Computed values

Pt2CuAl6 (space group I4/mmm) / PBE / volume 17.1 Å³ per atom
rhombohedral Mg₆ZnSe₇ (space group R3̄m) / PBEsol / volume 20.0 Å³ per atom
orthorhombic B₃NP₂ (space group Imm2), (100) biaxial strain, ε = +2% / PBEsol / volume 9.9 Å³ per atom
trigonal WMoSe₂S₂ (space group P3m1) / PBE+D3(BJ) / volume 18.5 Å³ per atom
tetragonal NaBiRu₂O₆ (space group P4mm) / PBE / volume 12.6 Å³ per atom
zincblende InAs (space group F4̄3m), -1.5% strain applied along the [111] axis / GFN1-xTB (tight binding) / volume 28.0 Å³ per atom; vs experimental value: unstrained InAs (F-43m): volume = 27.79 Å³/atom (diffraction)
tetragonal Bi₂TiAlO₆ (space group P4/mmm) / PBEsol / volume 11.4 Å³ per atom
cubic Li₃BaGaTe₄ (space group P4̄3m) / PBEsol / volume 32.6 Å³ per atom
orthorhombic AlB₇N₈ (space group Pmm2), P = 1 GPa / SevenNet-l3i5+D3(BJ) (machine-learned potential) / volume 9.8 Å³ per atom
hexagonal LiNbF₃ (space group P6₃/mmc) / r²SCAN / volume 17.6 Å³ per atom
tetragonal YCo₂F₈ (space group I4̄2m) / PBE+U / volume 12.2 Å³ per atom
GeSi3O8 (space group P-4) / rigid-ion Morse (force field) (remark: doubtful) / volume 17.9 Å³ per atom
monoclinic Y₆ScInN₈ (space group C2/m), +1.2% strain applied along the [001] axis / PET-MAD-S 1.6 (machine-learned potential) / volume 14.1 Å³ per atom
trigonal Cu₂InGaO₄ (space group P3̄m1), P = 9 GPa / PBEsol / volume 11.6 Å³ per atom
monoclinic ZrTi₃O₈ (space group P2), +1.6% strain applied along the [001] axis / rigid-ion Morse (force field) / volume 11.0 Å³ per atom
tetragonal CrBrCl (space group P4/nmm) / PBE / volume 23.0 Å³ per atom
rhombohedral B₂AsSb (space group R3m), +2% strain applied along the [0001] axis / MACE-MPA-0+D3(BJ) (machine-learned potential) / volume 15.9 Å³ per atom
wurtzite LiF / r²SCAN / volume 9.8 Å³ per atom; vs experimental value: LiF (Fm-3m): volume = 8.17 Å³/atom (diffraction)
SiGe (space group P63/mmc) / PBEsol / volume 17.8 Å³ per atom
Al (space group Fm-3m) / RPBE / volume 16.8 Å³ per atom; vs experimental value: volume = 16.41 Å³/atom (diffraction)
monoclinic Ga₃ScO₆ (space group Cm), (001) biaxial strain, ε = -3.6% / GFN1-xTB (tight binding) / volume 10.2 Å³ per atom
Sr2HfSnO6 (space group P4/mmm), started as P4mm / MACE-MPA-0 (machine-learned potential) / volume 14.0 Å³ per atom
SnS2 (space group I-42d) / LDA / volume 25.0 Å³ per atom
rhombohedral PI₃ (space group R3̄), -1.5% strain applied along the [11̄00] axis / r2SCAN+D3(BJ) / volume 39.3 Å³ per atom